Simulation summary

rhombohedral elemental antimony by SevenNet-0+D3(BJ) (machine-learned potential) => atomic volume 30 Å3/atom; vs experiment: volume 29.99 Å³/atom (78 K, diffraction)
ordered Hf$_{0.25}$Zr$_{0.75}$B (space group Cm, #8) by r2SCAN => calculated VBM–CBM gap 0.0 eV